With r²SCAN, we obtain for Y2P in P4/nmm a c33 of 191.6 GPa, a c44 of 52.46 GPa, a Poisson's ratio νH in the Hill approximation of 0.217, a polycrystalline longitudinal sound velocity of 5.522 km s⁻¹, a S-wave velocity of the polycrystalline material of 3.320 km s⁻¹ and a Debye temperature derived from elastic moduli of 382.3 K.

Calculations on NbWGe2Si2 in C2/m, #12 ((001) biaxial strain, ε = -1.6%) with PBEsol yield an average DOS within approximately ±0.2 eV of the Fermi level of 0.270 states/eV per atom, an E(ε) − E(0) of 9.637 meV/atom and a mean in-plane stress (negative in compression) of -6.631 GPa.

Calculations on TiPtGe in P42/mmc with PBEsol yield an average DOS within approximately ±0.4 eV of the Fermi level of 0.850 states/eV per atom and an energy relative to the F-43m ordering of 316.2 meV/atom.

Calculations on Cu4Ag5 in I4/mmm with PBEsol yield an E_form of 0.09 eV/atom.

Calculations on NaCl-type NpBi with PBEsol yield a volume per atom of 30.8 Å3/atom.

Calculations on SrMnNiGa2 in C2, #5 with PET-OMat-S (machine-learned potential) yield an E_form of -0.23 eV/atom.

With HSE06+D3, we obtain for C22H18N4O6S2 in P2_1/c, #14 (uniaxial strain ε = +0.5% along [100]) an a of 14.11 angstrom, a unit-cell parameter b of 5.122 angstrom, a lattice constant c of 17.09 angstrom, a crystal density of 1.604 g/cc, a mean nearest-neighbour distance of 1.198 angstrom and a minimum first-shell coordination distance d_min of O of 1.221 angstrom. When C22H18N4O6S2 (P21/c) is measured, a = 14.149 Å (single crystal, 123 K, single-crystal X-ray diffraction, on the paper's own axes).

Calculations on NbPt2S4Te2 in C2/m with LDA (remark: doubtful: it includes the strain energy of another functional's geometry) yield an E_form of -0.45 eV/atom.

Calculations on Bi2S2Se in R-3m, #166 with rev-vdW-DF2 yield a hole effective mass mh* harmonically averaged over directions of 0.412 m₀, a Voigt–Reuss–Hill shear modulus of 21.77 GPa, a Young's modulus E in the Hill approximation of 54.06 GPa, a c11 of 86.40 GPa and a c12 of 26.06 GPa.

Calculations on ordered ZrSi1.25Ge0.75 in Cm, #8 with revTPSS yield a theoretical band gap of 0.00 eV.

Calculations on K2HfCu2S4 in C2/m, #12 with r2SCANh yield a theoretical band gap of 0.98 eV.

With r2SCAN+rVV10, we obtain for Mn2Fe3Pt2Ni in Pmm2 (remark: not the ground state; doubtful: it includes the strain energy of another functional's geometry) an E_form of -0.26 eV/atom.